DFT results

At the r2SCAN level, NiAu2In6 (space group P-3m1) shows a calculated band-gap energy of 0.00 eV. According to a learned potential, on a structure that the potential relaxed and DFT didn't, Sr7CuPd8F48 (space group P-1) has a MLIP-relaxed volume (no DFT relaxation) of 14.38 A^3/atom, a formation energy from a machine-learning potential on its own relaxed structure without DFT relaxation of -2.282 eV atom⁻¹ and an energy relative to competing phases from a machine-learning potential, on a geometry optimized with the potential but not with DFT of 40 meV per atom. At the r2SCAN level, La2NTe (space group P4/nmm) shows a calculated band-gap energy of 0.00 eV. According to r2SCAN, AgSbO3 (space group F-43m) has a K0 of 150 GPa. At the r²SCAN+rVV10 level, a (31-2)-oriented surface of Pt3Ag2Au4 (space group Cm) shows a surface energy per unit area of 1.56 J m-2. Measurements on PbClF (P4/nmm) find a band gap of 5.2 eV (single crystal, reflection spectroscopy). According to r²SCAN+rVV10, matlockite PbClF has a calculated band-gap energy of 3.87 eV. According to r²SCAN+rVV10, ZnSc2Se4 (space group Fd-3m) has a V/N of 23.5 A^3/atom. At the r²SCAN+rVV10 level, chalcopyrite GaAlAs2 (space group I-42d) shows a shear modulus μ of 46 GPa and a modulus of elasticity in tension of 115 GPa. At the band alignment (HSE06, as a correction to r²SCAN) level, a (100)-oriented surface of CaTa2O6 (space group Pbcn) (against: InP) shows a HSE06 conduction band offset relative to InP of 5.44 eV, a HSE06 valence band offset (hole barrier) from InP of -0.77 eV and a HSE06 min(CBO, VBO) vs. InP of -0.77 eV. At the HSE06 level, In6As2Se5S (space group Cm) shows a calculated Eg (direct) of 1.41 eV and a calculated fundamental gap including spin–orbit effects of 1.34 eV. At the r2SCAN level, NbNiP (space group Pnma) shows a shear modulus μ of 105 GPa and a modulus of elasticity in tension of 274 GPa. At the HSE06 level, BaAu2O2 (space group I41/amd) shows a calculated band-gap energy of 2.63 eV.